Computed values

La4 Mn1 O1 S6 [P6$_{3}$mc, no. 186]
functional: PET-OMat-S (machine-learned potential)
remark: not the ground state; without LO-TO splitting
highest-frequency Γ mode without LO–TO splitting: 358 cm-1

Cu1 O2 Sn1 [P4/nmm, no. 129]
functional: rev-vdW-DF2
atomic volume: 14.7 Å³/atom

AlB2-type YB2 [P6/mmm], +1.5% uniaxial strain along [1-100]
functional: LDA
DOS near E$_{F}$ (about ±0.2 eV): 0.321 states/eV per atom
Fermi velocity averaged over the Fermi surface: 6.069 10⁵ m/s
E$_{strained}$ − E$_{unstrained}$: 2.720 meV atom⁻¹
σ (uniaxial, tension positive): 5.130 GPa

Fe1 Ni1 [Pm-3m, no. 221]
functional: PBEsol
net spin moment: 1.70 μB/atom
experiment: Fe0.5Ni0.5 (alloy, Fm-3m): saturation moment per atom = 1.65 μB (magnetisation)

Cu2PbZrS4 [Pm]
functional: PBEsol
atomic volume: 19.4 Å³/atom

Al1 Ni6 Ti1 [P4/mmm, no. 123]
functional: PBE
formation energy: -0.48 eV atom⁻¹

Ge1 Si2 [P-3m1, no. 164], -1% biaxial strain parallel to (0001)
functional: Tersoff (force field)
min. optical phonon freq. at Γ (imag. as negative): 114.9 cm-1

ZrO2 [I4/m]
functional: PBEsol
density: 4.801 g/cm³
avg. NN distance r$_{NN}$: 1.991 Å
a: 9.251 Å
lattice constant c: 3.984 Å
mean distance d$_{avg}$ of the 4 nearest atoms from the Zr site: 2.029 Å
experiment: ZrO2 (phase not stated): density = 6.1 g/cm³ (ceramic, hot isostatically pressed)